Crystal & Symmetry & System & Method & Remark & Result & measured \\
\hline
Na$_4$GaBr$_5$ & #87 & - & HSE06+BSE & - & binding energy of the lowest direct exciton 1.210 eV; energy of the lowest bright exciton 2.610 eV; refractive index at 589 nm with excitons 2.345 & - \\
Zn2Sn2As3Sb & C2 & -0.8% biaxial strain in the (001) plane & SG4 & - & energy relative to the unstrained cell 1.081 meV/atom; mean in-plane stress, positive in tension -0.771 GPa & - \\
Ga3Al2N2Sb3 & I-4m2 & - & PBEsol & - & volume 19.9 Å³/atom & - \\
Nb$_3$Ag$_2$ & #139 & - & PBEsol & - & phonon-limited resistivity at 300 K 21.7 μΩ cm & - \\
Ti4GaAlN2 & P-6m2 & - & PBEsol & - & elastic constant C33 305.4 GPa; elastic constant C44 132.8 GPa; Poisson's ratio (Hill average) 0.208; longitudinal speed of sound in a polycrystal 8.047 km/s; transverse speed of sound in a polycrystal 4.887 km/s; elastic Debye temperature 687.9 K & - \\
Sc2HfIn & P4/mmm & - & PBEsol & - & density of states within about 0.4 eV of the Fermi level 0.981 states/eV per atom; highest zone-centre vibration of the computed cell 238.2 cm⁻¹ & - \\
PtGe & P213 & - & MACE-MPA-0 (machine-learned potential) & - & lowest optical phonon at the zone centre (negative if imaginary) 31.20 cm⁻¹ & - \\
Pb$_2$Ge$_2$STe$_3$ & #160 & +3.6% biaxial strain parallel to (0001) & PET-OMat-S (machine-learned potential) & without LO-TO splitting & highest zone-center phonon frequency 181 cm-1 & - \\
magnetite (Fe$_3$O$_4$) & #227 & uniaxially strained by -3% along [001] & r2SCAN & without LO-TO splitting & highest zone-center phonon frequency 626 cm-1 & unstrained Fe3O4 (inverse spinel, Fd-3m): highest zone-centre phonon 668 cm⁻¹ (A1g Raman mode, Raman spectroscopy) \\
NiAs-type AlAs & P63/mmc & +2.4% biaxial strain in the (0001) plane, other dimensions held & GFN1-xTB (tight binding) & doubtful: it relaxed to a cell whose proportions differ from the given one's by over 8% & energy relative to the unstrained cell 10.53 meV/atom; mean in-plane stress, positive in tension 3.999 GPa & - \\
NiSi & Pmmn & +2.25% shear strain between [001] and [010] & r2SCAN & without LO-TO splitting & highest zone-center phonon frequency 423 cm-1 & NiSi (Pnma): highest zone-centre phonon 398 cm⁻¹ (film, Raman scattering at room temperature) \\
Mg$_2$Au$_4$Se$_5$S$_3$ & #1 & - & optPBE-vdW & doubtful & hole mass (harmonic mean over directions) 0.893 m_e & - \\
K$_2$HgSnSe$_4$ & #121 & +1.5% biaxial strain parallel to (001) & r2SCAN & - & volume 29.8 Å³/atom & unstrained K2HgSnSe4 (I-42m): volume 28.27 Å³/atom (diffraction) \\
2H-WSe$_2$ & - & +4.5% biaxial strain parallel to (0001) & HSE06 & - & computed band gap 0.85 eV & WSe2 (P63/mmc): band gap 1.2 eV (n-type) \\
TaIrSi & F-43m & - & PBEsol & - & long-wavelength refractive index (mean over directions) 4.209; birefringence (extraordinary less ordinary index) 0.000 & - \\
TaSi$_2$ & #70 & - & SevenNet-0 (machine-learned potential) & - & lowest optical phonon at the zone centre (negative if imaginary) 94.61 cm⁻¹ & - \\
YSO & #64 & - & r2SCAN & without LO-TO splitting & highest zone-center phonon frequency 572 cm-1 & - \\
Zn$_3$HgS$_4$ & #38 & - & vdW-DF3-opt2 & - & formation energy -0.65 eV/atom & - \\
GaAl$_2$P$_2$Sb & #119 & - & PBEsol & - & transverse speed of sound in a polycrystal 3.270 km/s; elastic Debye temperature 381.2 K & - \\
Sb3GaS4Te2 & Cm & - & r2SCAN+D3(BJ) & - & volume 26.5 Å³/atom & - \\
orthorhombic perovskite YInO$_3$ & - & - & r2SCAN & - & density 6.466 g/cm³; mean distance to the nearest neighbour 2.166 Å; lattice constant a 5.808 Å; lattice constant b 8.120 Å; lattice constant c 5.484 Å; mean distance from Y to its 8 nearest neighbours 2.512 Å & - \\
OsPt$_4$ & #87 & - & mBEEF & - & density of states within about 0.2 eV of the Fermi level 0.892 states/eV per atom & - \\
ZrAg$_2$In$_4$ & #123 & - & PBEsol & - & elastic constant C33 134.0 GPa; elastic constant C44 43.69 GPa; Poisson's ratio (Hill average) 0.296; longitudinal speed of sound in a polycrystal 4.005 km/s; transverse speed of sound in a polycrystal 2.155 km/s; elastic Debye temperature 257.9 K & - \\
anti-La2O3-type Mg$_3$Sb$_2$ & - & - & r2SCAN & - & volume 26.2 Å³/atom & volume 26.18 Å³/atom (diffraction) \\
RhPt$_3$Zn$_4$ & #123 & shear strain of +1.5% between the [100] and [001] directions & PBEsol & - & lowest optical phonon at the zone centre (negative if imaginary) 69.23 cm⁻¹ & - \\
Na$_2$CdTiO$_4$ & #82 & - & MS-PBEl & - & mean electron effective mass 0.66 m_e & - \\
YRbO$_2$ & #166 & - & HSE06 & - & computed smallest direct gap 2.316 eV; median energy of the optical transitions 10.99 eV & - \\
Sr$_3$Be$_3$SbAs$_2$H$_3$ & #146 & - & PBEsol & - & mean electron effective mass 0.63 m_e & - \\
Ag$_2$HgSnSe$_2$Te$_2$ & #42 & - & PET-OMAD-S (machine-learned potential) & without LO-TO splitting & highest zone-center phonon frequency 200 cm-1 & - \\
chalcopyrite ZnSiN$_2$ & - & - & PBEsol & - & volume 10.2 Å³/atom & - \\
Mg$_4$Zn$_4$S$_7$Se & #156 & - & PBEsol & - & lowest optical phonon at the zone centre (negative if imaginary) 24.56 cm⁻¹; mean electronic relative permittivity 5.176; long-wavelength refractive index (mean over directions) 2.275; birefringence (extraordinary less ordinary index) -0.027 & - \\
VWMoRu & #216 & - & PET-OMAD-S (machine-learned potential) & - & longitudinal speed of sound in a polycrystal 5.695 km/s; transverse speed of sound in a polycrystal 2.905 km/s; elastic Debye temperature 398.6 K & - \\